Calculated properties

[r2SCAN meta-GGA] monoclinic Ta4TiBa3O15 (Pc, no. 7): magnetic moment per atom = 0.00 μB/atom
[r2SCAN meta-GGA] Zr3SiO8 (I-42m), (100) surface: γ_surf = 1.49 J/m^2
[r2SCAN meta-GGA] V10Ge3Si3 (Fmm2), wavelength: 800, thickness: 10: colour coordinate b* = 3, chroma = 3, solar-weighted absorptance of a planar surface = 42 %, visible light transmission (VLT) at 10 nm film thickness = 20 %, hyperbolic bandwidth = 0.00 eV, reflectivity difference ΔR between polarisations at λ = 800 nm = 1 points
[r2SCAN meta-GGA] LaIr2 (Fd-3m): modulus of elasticity in shear = 68 GPa, elastic modulus (E) = 182 GPa
[HSE06, intrinsic part, bands filled at 300 K] orthorhombic ScTe3 (Cmcm, no. 63): spin Hall conductivity σ_SH from the HSE06 hybrid functional = 105 ħ/e S/cm, HSE06 spin Hall conductivity with spin polarization parallel to the spin current = 107 ħ/e S/cm
[r2SCAN meta-GGA] Nb3Ni (Pm-3n): electrical resistivity of a square nanowire 8 nm wide at room temperature (r2SCAN, with any SOC correction) = 115.4 μΩ-cm, τ_Drude (300 K, r2SCAN, SOC-corrected where applicable) = 4.8 fs, ρ_ph(77 K) from Ziman's formula (r2SCAN, with any SOC correction) = 15.69 μΩ-cm, bare plasma frequency from the r2SCAN functional, after any correction for spin-orbit effects = 3.23 eV, temperature coefficient of the phonon-limited resistivity at room temperature (r2SCAN, with any spin-orbit correction) = 0.360 % per K, maximum-to-minimum directional resistivity ratio from r2SCAN with any spin-orbit coupling correction = 1.00
[r2SCAN meta-GGA] trigonal USc2O6 (P-31m, no. 162), temperature: 300: r2SCAN BTE lattice thermal conductivity along c at room temperature = 10.96 W/m·K
[r2SCAN meta-GGA] cubic Co7Zr4Ge6 (Im-3m, no. 229): largest site-resolved magnetic moment = 1.18 μB, spontaneous magnetization = 0.05 T, spin polarization ratio at the Fermi energy (absolute value) = 94 %, E(lowest non-FM order) − E(FM) = -14 meV per magnetic atom
[HSE06 hybrid DFT] tetragonal La2PbS4 (I-42d, no. 122): calculated lowest direct bandgap = 3.07 eV
[HSE06 hybrid DFT] orthorhombic AlCdON (Pca21, no. 29): formation energy from the elements = -1.32 eV atom⁻¹
[HSE06, on the structure from r²SCAN+U, of the electrons alone, at long wavelengths] Sr2Mn(OH)6 (P21/c): linear birefringence = 0.005, RI = 1.686
[Boltzmann equation in r²SCAN, with Al's mass set to 65.4] tetragonal AlCuGeS4 (I-4, no. 82), temperature: 300, mass of: Al, mass: 65.4: Tr(κ_ph)/3 at room temperature from the phonon Boltzmann equation at the r2SCAN level, with one atomic species assigned a different mass = 11.46 W/m·K, maximum directional κ_L at room temperature from the r2SCAN phonon Boltzmann transport equation with one element's mass modified = 14.37 W/m·K, smallest principal component of the lattice thermal conductivity tensor at room temperature from the Boltzmann transport equation with r²SCAN and a modified mass for one element = 10.01 W/m·K, lattice thermal conductivity anisotropy κ_max/κ_min at room temperature with one element's mass changed (BTE, r2SCAN) = 1.44, direction-averaged κ_L at room temperature without isotope scattering (r2SCAN phonon BTE, modified atomic mass for one element) = 11.68 W/m·K, mean relative phonon linewidth at room temperature (BTE, r2SCAN, one element's mass changed) = 1.50 %
[HSE06 hybrid DFT] tetragonal BeCu2GeTe4 (I-42m, no. 121), temperature: 300: τ_4ph⁻¹/τ_tot⁻¹ for heat-carrying phonons at room temperature (HSE06, Boltzmann equation) = 15.1 %, Λ_50 at room temperature (phonon BTE, HSE06) = 197.9 nm
[r2SCAN meta-GGA] orthorhombic Zn4Y3Si4 (Immm, no. 71): λ × mean-squared phonon energy from r2SCAN (SOC correction included, if any) = 168 meV², α²F-weighted log-average phonon energy from r2SCAN, including any correction for SOC = 18.3 meV, thermodynamic critical magnetic field at 0 K = 0 mT
[r²SCAN+rVV10] hexagonal InY2 (P63/mmc, no. 194): atomic volume = 28.1 Å^3/atom [experiment: volume 28.26 Å³/atom (diffraction)]
[r²SCAN+U] PbCr2SeO8 (Cmmm): bulk modulus = 203 GPa